3R-AgAlO2, -0.8% (0001) biaxial strain
functional: GGA-PBEsol
cell volume per atom: 10.8 Å^3/atom
measured: unstrained AgAlO2 (P63/mmc): volume 11.09 Å³/atom (diffraction)

Cd2HgSe3 [Cc, No. 9]
functional: PET-OMat-S+D3(BJ) (machine-learned potential)
cell volume per atom: 29.0 Å^3/atom

TaAu5 [C2/m, No. 12], +3% (001) biaxial strain
functional: LDA
cell volume per atom: 17.1 Å^3/atom

Pd2AgAl [P4/mmm, No. 123]
functional: HSE
cell volume per atom: 15.2 Å^3/atom